First-principles data

MS0 gives CsKNa₂Te₂ (No. 99) a theoretical minimum direct band gap of 2.679 eV.
PET-OMAD-S+D3(BJ) (machine-learned potential) gives GaCl₂Br (No. 12) (at 6 GPa) (remark: without LO-TO splitting) a highest optical phonon frequency at Γ of 455 cm-1.
DFT (PBEsol) gives EuOH (No. 166) ((0001) in-plane biaxial strain of -4.5%, no out-of-plane cell relaxation) a theoretical band gap of 0.00 eV.
DFT (PBEsol) predicts that FrCs₂I₂Br (No. 8) has a bulk modulus B of 10 GPa.
HSE06+D3(BJ) predicts that As₄S₃O (No. 1) (biaxially strained by +1.5% in the (001) plane) has a theoretical band gap of 0.77 eV.
DFT (r2SCAN) gives HfSn₂GeO₈ (No. 12) a me* of 0.30 m₀.
HISS predicts that HfAg₂ (No. 191) has a Debye characteristic temperature from elastic data of 244.6 K.
DFT (r2SCAN) predicts that RuSn₂ (No. 140) ((100) in-plane biaxial strain of +1.6%, no out-of-plane cell relaxation) has an average nearest-neighbour interatomic distance of 2.809 angstrom, a minimum first-shell distance around Sn of 2.809 angstrom and a distance from tin to the furthest atom in its first coordination sphere of 3.625 angstrom.
HSE06+D3(BJ) gives SnBr₂I₂ (No. 15) (at 4.5 GPa) a theoretical minimum direct band gap of 2.635 eV.
HSE06+BSE predicts that CaMgSeS (Amm2) (-1.2% uniaxial strain along [010]) has a binding energy of the lowest Q = 0 exciton of 0.418 eV and a real part of the complex refractive index at 589 nm with excitonic effects of 2.475.
HISS predicts that LuInSe₂ (No. 160) (biaxially strained by +1% in the (0001) plane) has a V/N of 28.2 Å³ per atom.
r2SCAN+D3(BJ) predicts that α-HgS ((112̄0) in-plane biaxial strain of +1.6%, no out-of-plane cell relaxation) has a strain energy of 2.130 meV/atom and an average in-plane normal stress (+ tensile, − compressive) of 0.845 GPa.
hybrid DFT (HSE06) gives Pb₃Zn₂S₃Te₂ (No. 160) a crystallographic density Dx of 6.856 g/cm³, an average nearest-neighbour interatomic distance of 2.739 angstrom, a length of lattice vector a of 4.118 angstrom, a c-axis lattice parameter of 54.60 angstrom and a Zn-site bond length averaged over the 6 nearest neighbours of 2.875 angstrom.
DFT (r2SCAN) predicts that In₃Al₂N₂P₃ (No. 160) (under uniaxial strain of +1.2% in the [11̄00] direction) has a strain energy of 0.892 meV/atom and a uniaxial stress σ (positive in tension) of 1.373 GPa.
DFT (PBEsol) predicts that TiGaB (P-6m2) (-0.5% biaxial strain in the (0001) plane) has a minimum optical phonon frequency ω_min at the Γ point (imaginary modes negative) of 101.4 cm-1.
optB88-vdW predicts that YBiO₂I₂ (No. 99) has a minimum optical phonon frequency ω_min at the Γ point (imaginary modes negative) of 49.14 cm-1.
WC predicts that Sc₂CoPd (No. 123) has a N(E) within ~0.2 eV of EF of 0.554 states/eV per atom, a mean Fermi velocity ⟨vF⟩ of 5.162 10⁵ m/s, an electron spin polarization in an energy window around EF of 3.79 % and a largest local magnetic moment (spin contribution) of 0.792 μ_B.
SCAN predicts that NaMgVO₄ (No. 63) (remark: doubtful: it includes the strain energy of another functional's geometry) has a formation enthalpy of -2.74 eV/atom.
hybrid DFT (HSE06) predicts that LaYZn2In2 (P-3m1) has a theoretical band gap of 0.00 eV.
rVV10 predicts that HfMoS₂Te₂ (No. 187) has a minimum optical phonon frequency ω_min at the Γ point (imaginary modes negative) of 21.66 cm-1.
MS0 gives Ti3Te (Pm-3m) a formation enthalpy of -0.38 eV/atom.
DFT (PBEsol) predicts that NaLaSe2 (R-3m) (remark: without LO-TO splitting) has a highest optical phonon frequency at Γ of 177 cm-1.
PET-OMat-S (machine-learned potential) gives TlGeSbCl₆ (No. 149) a minimum optical phonon frequency ω_min at the Γ point (imaginary modes negative) of -86.71 cm-1.
DFT (PBEsol) gives InVO₄ (No. 30) (remark: without LO-TO splitting) a highest optical phonon frequency at Γ of 862 cm-1. In experiments on InVO4 (Cmcm), the highest zone-centre phonon is 918 cm⁻¹ (Raman).
SG4 predicts that Sn₂PbC (No. 122) has a formation enthalpy of 0.67 eV/atom.
DFT (r2SCAN) predicts that MgWS₄ (No. 13) has a formation enthalpy of -0.78 eV/atom.
PBEsol+SOC predicts that CoIr5 (P4/mmm) has a magnetic moment per atom of 0.24 μB/atom.
DFT (r2SCAN) predicts that InGaNBi (Pmn21) has a minimum optical phonon frequency ω_min at the Γ point (imaginary modes negative) of 36.02 cm-1.
vdW-DF3-opt2 gives B₄PAsSb₂ (No. 38) a theoretical band gap of 0.70 eV.
DFT (PBEsol) predicts that YFeO₃ (No. 167) (remark: doubtful) has a bulk modulus B of 171 GPa.
hybrid DFT (HSE06) predicts that K₂AuCuSe₂ (No. 12) has a theoretical band gap of 2.26 eV.
GW (G0W0@HSE06) predicts that LiNaO (No. 129) has a theoretical minimum direct band gap of 4.645 eV.